orthorhombic germanium(II) sulfide (Pnma), 2D form, 2L by PBE0@PBE -> EA 2.88 eV [expt.: GeS (Pnma): electron affinity = 4.11 eV (photoemission ionisation energy minus band gap)]
MoSi2-type AlAu2, (001) facet, 13.1 Å slab by PBEsol -> work function φ 4.89 eV